Simulation summary

Zr3Ta5C8 (space group R-3m), -0.8% uniaxial strain along [0001] by DFT (PBEsol) → average DOS within approximately ±0.4 eV of the Fermi level 0.281 states/eV per atom, E(ε) − E(0) 1.083 meV atom⁻¹, longitudinal stress in uniaxial tension (+) or compression (−) -3.595 GPa
lithium indium oxide (LiInO2) (space group P4/nmm) by DFT (LDA) → calculated smallest valence-to-conduction band gap at the same k-point 1.213 eV
Mg2PbSn2S5 (space group I4/mmm), +1% biaxial strain in the (001) plane by DFT (PBE) → E(ε) − E(0) 1.705 meV atom⁻¹, mean biaxial stress (tension positive) 1.218 GPa
LaSc2N3 (space group P-3m1) by MACE-MPA-0+D3(BJ) (machine-learned potential) → average volume per atom 13.2 Å^3/atom
BaSbCl (space group Cc), +1.5% uniaxial strain along [010] by DFT (PBEsol) (remark: without LO-TO splitting) → ω_max(Γ) 159 cm^-1
ruthenium silicide (RuSi2) (space group Fm-3m), on the lattice of CoSi2 by optB88-vdW → average DOS within approximately ±0.2 eV of the Fermi level 0.609 states/eV per atom, Fermi velocity averaged over the Fermi surface 6.507 10⁵ m/s
InPS4 (space group I-4) by DFT (PBEsol) (remark: without LO-TO splitting) → ω_max(Γ) 544 cm^-1
stannite Cu2MnSnS4 (space group I-42m) by DFT (LDA) → average DOS within approximately ±0.2 eV of the Fermi level 0.169 states/eV per atom, spin polarization near the Fermi level 20.61 %, max. atomic spin moment ms 3.903 μ_B [experiment: ordered moment = 4.28 μB (single crystal, for Mn, 2 K, single-crystal neutron diffraction)]
titanium iridium palladium silicide (Ti2IrPdSi4) (space group Pm) by DFT (PBE) → formation enthalpy -0.52 eV/atom
indium sulfide (InS) (space group I4/mcm) by DFT (LDA) → lattice parameter a 7.572 angstrom, unit-cell parameter c 6.479 angstrom, mass density 5.252 g/cc, mean nearest-neighbor separation 2.664 angstrom, smallest first-neighbour distance of sulfur 2.475 angstrom, maximum first-shell bond length around sulfur 2.475 angstrom [experiment: InS (orthorhombic, Pnnm): density = 5.2 g/cm³ (298 K)]
ordered WSe1.5Te0.5 (space group Pmc2_1) by PBE+D3(BJ) → mass density 9.632 g/cc, mean nearest-neighbor separation 2.567 angstrom, lattice parameter a 3.335 angstrom, b-axis length 5.764 angstrom, unit-cell parameter c 13.13 angstrom
ZrHfO4 (space group R-3m), on the lattice of ZrTiO4 by DFT (PBEsol) (remark: without LO-TO splitting) → ω_max(Γ) 654 cm^-1